Computed values

- tetragonal Al₂Se₅ [No. 87]: DFT-PBEsol formation energy from the elements -0.56 eV atom⁻¹
- tetragonal CaPt₂Sn [No. 123]: DFT-PBEsol (remark: without LO-TO splitting) maximum zone-center phonon frequency (no LO-TO splitting) 244 cm⁻¹
- monoclinic Ca₂OBrI [No. 12]: AM05 (remark: doubtful) electron band mass 0.93 m_e
- trigonal AsSeCl [No. 156]: PET-OMat-S+D3(BJ) (machine-learned potential) average volume per atom 24.1 A^3/atom
- tetragonal HfTiZnGa [No. 119]: DFT-HSE06 lowest q = 0 optical phonon frequency ν_opt (minus sign if imaginary) 158.1 cm⁻¹
- Mg2Nb2S7 [C2/m]: SevenNet-0 (machine-learned potential) average volume per atom 25.1 A^3/atom
- trigonal TaW₂S₂Se₄ [No. 156]: rVV10 formation energy from the elements -0.51 eV atom⁻¹
- LaMoNAs [P4/nmm]: DFT-HSE06 computed band gap 0.00 eV
- monoclinic Ta₂Nb₄Mo₅W [No. 8]: SevenNet-l3i5 (machine-learned potential) average volume per atom 17.0 A^3/atom
- tetragonal CsLiMnTe₂ [No. 119], -1.6% biaxial strain in the (001) plane: LDA+U+SOC (remark: not the ground state) net magnetic moment μ 1.00 Bohr magnetons per atom
- ilmenite-type NaNbO3 [R-3]: WC computed lowest direct bandgap 4.129 eV [experiment: NaNbO3 (Pbcm): smallest direct gap 4.45 eV (295 K, spectroscopic ellipsometry)]
- MoPt2Au2 [P-3m1]: LDA (VWN) DOS near EF (about ±0.2 eV) 0.881 states/eV per atom
- triclinic KYIn₂I₅Cl [No. 1]: DFT-PBEsol one-third of the trace of the high-frequency dielectric tensor 4.499, n∞ (orientational average) 2.121
- orthorhombic Sr₂AuSb [No. 38]: DFT-PBEsol lowest q = 0 optical phonon frequency ν_opt (minus sign if imaginary) 54.89 cm⁻¹
- VInPF6 [P3]: PBEsol+DMFT largest long-lived d-shell local moment in the paramagnetic state 2.965 μ_B, largest instantaneous d-shell magnetic moment 2.995 μ_B
- triclinic BeCdZn₄S₂TeSe₃ [No. 1]: revPBE0 (remark: doubtful: it includes the strain energy of another functional's geometry) E_mix (ref. Be₂Zn₄S₂TeSe₃ and Cd₂Zn₄S₂TeSe₃, both C2) -8.049 meV atom⁻¹
- tetragonal AgCuZnGeTe₄ [No. 82], -1.5% biaxial strain in the (001) plane: DFT-r2SCAN (remark: without LO-TO splitting) maximum zone-center phonon frequency (no LO-TO splitting) 223 cm⁻¹
- tetragonal MgVRu₂ [No. 123]: DFT-PBEsol Debye temperature from elastic wave velocities 440.9 K
- orthorhombic Ga₅N₄As [No. 44], on the lattice of Al5N4As: DFT-r2SCAN DOS near EF (about ±0.2 eV) 0.081 states/eV per atom
- wurtz-stannite MgCu₂SiSe₄, +6.75% shear strain between [010] and [100]: DFT-PBEsol strain-induced change in total energy 6.633 meV atom⁻¹, σ_shear 1.462 GPa
- trigonal Fe₂Co₃Ge [No. 164]: DFT-PBEsol elastic stiffness coefficient c13 125.9 GPa, elastic stiffness coefficient c33 380.7 GPa, elastic stiffness coefficient c44 74.02 GPa, largest atomic spin magnetic moment 2.771 μ_B, isotropic Poisson ratio (VRH) 0.315, longitudinal sound speed in the polycrystalline material 6.018 km s⁻¹
- MgPbGeO4 [Pmc21]: DFT-PBEsol formation energy from the elements -1.37 eV atom⁻¹
- monoclinic In₂BiSbS₂ [No. 8], -3% uniaxial strain along [010]: r2SCAN+D3(BJ) strain-induced change in total energy 5.233 meV atom⁻¹, σ_uniaxial (tensile > 0) -1.927 GPa
- orthorhombic Mg₃Hf₂TiIr₃Ga₃ [No. 44]: MACE-MPA-0+D3(BJ) (machine-learned potential) average volume per atom 15.5 A^3/atom